Computed values

ordered TiSi0.5Ge0.5 (space group No. 12), -1.2% biaxial strain in the (001) plane | PET-MAD-S 1.6 (machine-learned potential) | V/N 15.0 Å^3/atom
ZnTe | DFT-PBEsol | V/N 27.9 Å^3/atom [lab value: volume 28.08 Å³/atom (diffraction)]